Computed values

With DFT (PBEsol), we obtain for Au2 Ba1 Ga1 Mg1 (space group I-4m2) a volume per atom of 23.3 A^3/atom.

Calculations on Ag6 Cs1 Na4 P4 Rb1 (space group P2/m) with hybrid DFT (HSE06) yield a volume per atom of 24.8 A^3/atom.

Calculations on Li1 Po2 Y1 (space group R-3m) with DFT (r2SCAN) yield a volume per atom of 31.2 A^3/atom.

Calculations on Pb4MgS3Se2 (space group I4mm) with PET-OMat-S (machine-learned potential) yield a volume per atom of 26.8 A^3/atom.

With DFT (r2SCAN), we obtain for Ge1 Nb1 Ta4 (space group Amm2) a volume per atom of 17.5 A^3/atom.

With DFT (r2SCAN), we obtain for Br4 Cl2 Ru1 Tl2 (space group C2/m) a volume per atom of 29.2 A^3/atom.

With PET-OMat-S (machine-learned potential), we obtain for Co3 Cu6 Ni4 Rh1 (space group Pm) a volume per atom of 11.5 A^3/atom.

With DFT (PBEsol), we obtain for Zr4Zn2S (space group C2/m) a volume per atom of 18.8 A^3/atom.

Calculations on Sc2Au2Zn3 (space group C2/m) with DFT (r2SCAN) yield a volume per atom of 17.5 A^3/atom.

Calculations on Ba2 Bi2 Ni1 O12 Te2 (space group R-3) with SevenNet-l3i5 (machine-learned potential) yield a volume per atom of 14.2 A^3/atom.

Calculations on Ge4 Ta3 Ti3 (space group Amm2) with DFT (r2SCAN) yield a volume per atom of 16.1 A^3/atom.

With DFT-LDA, we obtain for antifluorite Rb2O a volume per atom of 23.3 A^3/atom. In experiments on Rb2O (Fm-3m), the volume is 25.52 Å³/atom (diffraction).